Computed values

Hf4Bi3Sb5 in Fmm2, orthorhombic by OFR2 => cell volume per atom 24.6 Å³/atom
Cs2Tl3Cl5 in C2/m, monoclinic by HSE06 hybrid DFT => cell volume per atom 38.6 Å³/atom
SrRuRhSi2 in I-4m2 by DFT (PBEsol) => cell volume per atom 17.6 Å³/atom
CuAg3Al4O8 in R-3m, rhombohedral by DFT (PBEsol) => cell volume per atom 10.7 Å³/atom
Zr4Ru in I4/m, tetragonal by PET-OMAD-S (machine-learned potential) => cell volume per atom 19.9 Å³/atom
Ti3Ru2Rh in P4/mmm, tetragonal by DFT (PBEsol) => cell volume per atom 14.2 Å³/atom
double perovskite LiLa2SbO6 by r2SCAN meta-GGA => cell volume per atom 12.9 Å³/atom; vs observed: volume 12.81 Å³/atom (diffraction)
GaAl4N5 in I-4, tetragonal by r2SCAN meta-GGA => cell volume per atom 10.6 Å³/atom